Within DFT (r2SCAN), calcite (CaCO3) (under an applied pressure of 16 GPa) is found to have an atomic volume of 11 Å3/atom. In experiments on CaCO3 (R-3c) at ambient pressure, the volume is 12.25 Å³/atom (297 K, diffraction).

BaHN (I4mm, tetragonal) was studied in DFT (PBEsol), where its atomic volume equals 17 Å3/atom.

Within MACE-MPA-0 (machine-learned potential), C54 TiSi2 (Fddd) is found to have an atomic volume of 14 Å3/atom. In the lab, TiSi2 (Fddd) shows a volume of 14.14 Å³/atom (diffraction).

Hg3S2Se (R3m, rhombohedral) was studied in SevenNet-0 (machine-learned potential), where its atomic volume equals 28 Å3/atom.

NbTlBa2O6 (I4/m, tetragonal) was studied in r2SCAN0+SOC, where its atomic volume equals 15 Å3/atom.

Within rMS-RPBEl, InAlPAs (Pmm2) (-1.5% uniaxial strain along [001]) is found to have an atomic volume of 25 Å3/atom.

Within DFT (PBEsol), Zn3Cu2Pt (P4/mmm, tetragonal) is found to have an atomic volume of 13 Å3/atom.

Ga3AlP2Sb2 (P3m1) (+2% uniaxial strain along [11-20]) was studied in optPBE-vdW, where its atomic volume equals 26 Å3/atom.

KMgSb (P4/nmm) was studied in DFT (r2SCAN), where its atomic volume equals 32 Å3/atom. In the lab, it shows a volume of 31.65 Å³/atom (diffraction).

CmPt2 (Fd-3m) was studied in optPBE-vdW, where its atomic volume equals 20 Å3/atom.

Within DFT (PBEsol), YGe2NbO8 (I-4, tetragonal) is found to have an atomic volume of 11 Å3/atom.

BiO2 (C2/c, monoclinic) (+1% axial strain in the [001] direction) was studied in hybrid DFT (HSE06), where its atomic volume equals 15 Å3/atom. Experimentally, unstrained BiO2 (C2/c) has a volume of 13.98 Å³/atom (diffraction).

Mg2SiO4 (P-3m1, trigonal) was studied in PET-OMat-S+D3(BJ) (machine-learned potential), where its atomic volume equals 10 Å3/atom. Measurements on Mg2SiO4 (Pnma) find a volume of 10.34 Å³/atom (296 K, diffraction).

Within DFT (PBEsol), GaAgSc (P-6m2, hexagonal) (+1.5% axial strain in the [1-100] direction) is found to have an atomic volume of 18 Å3/atom.

Within GFN1-xTB (tight binding), ordered Sn0.5Si2.5C (Amm2, orthorhombic) (remark: doubtful: it relaxed to a cell whose proportions differ from the given one's by over 8%) is found to have an atomic volume of 16 Å3/atom.

CsH2N (Cm, monoclinic) ((100) in-plane biaxial strain of -1%) was studied in hybrid DFT (HSE06), where its atomic volume equals 19 Å3/atom.

Within PET-OMAD-S (machine-learned potential), Ga3CuY2 (Cm, monoclinic) is found to have an atomic volume of 19 Å3/atom.

WSi3C4 (Amm2, orthorhombic) was studied in DFT (LDA), where its atomic volume equals 11 Å3/atom.

Within DFT (PBEsol), SnLaO (P4/nmm, tetragonal) is found to have an atomic volume of 23 Å3/atom.

Within GFN1-xTB (tight binding), In3BN4 (P-43m) (at 3 GPa) is found to have an atomic volume of 14 Å3/atom.

chalcopyrite MgSiN2 (I-42d) was studied in PET-MAD-S 1.6 (machine-learned potential), where its atomic volume equals 11 Å3/atom.

Within r2SCAN+SOC, θ-TaN (P-6m2) (+0.75% biaxial strain in the (10-10) plane) is found to have an atomic volume of 11 Å3/atom. When unstrained TaN (P-6m2) is measured, the volume is 10.78 Å³/atom (diffraction).

Within PET-OMat-S+D3(BJ) (machine-learned potential), Ga4CdP4Se (R3m, rhombohedral) is found to have an atomic volume of 22 Å3/atom.

Be (P63/mmc, hexagonal) was studied in CHGNet 0.3.0 (machine-learned potential), where its atomic volume equals 8 Å3/atom. Experiment gives it a volume of 8.11 Å³/atom (diffraction).

Within DFT (r2SCAN), CuPt-ordered Ga0.5Al0.5As ((0001) in-plane biaxial strain of +0.75%) is found to have an atomic volume of 23 Å3/atom.

Ag8ScZr (P4/m, tetragonal) was studied in r2SCAN+SOC, where its atomic volume equals 18 Å3/atom.

Y2AgF8 (C2/m) was studied in PET-MAD-S 1.6 (machine-learned potential), where its atomic volume equals 15 Å3/atom.

ZnTi2Zr3 (P4/mmm, tetragonal) was studied in DFT (PBEsol), where its atomic volume equals 19 Å3/atom.

Within LAK, CaRb2Cl2I2 (I4/mmm, tetragonal) (under an applied pressure of 4.5 GPa) is found to have an atomic volume of 33 Å3/atom.

Al2SeSCl2 (Pm, monoclinic) was studied in rVV10, where its atomic volume equals 25 Å3/atom.

NiHfP (P63/mmc, hexagonal) was studied in DFT (r2SCAN), where its atomic volume equals 14 Å3/atom.

In2Au2Ag (P-3m1) was studied in DFT (PBEsol), where its atomic volume equals 21 Å3/atom.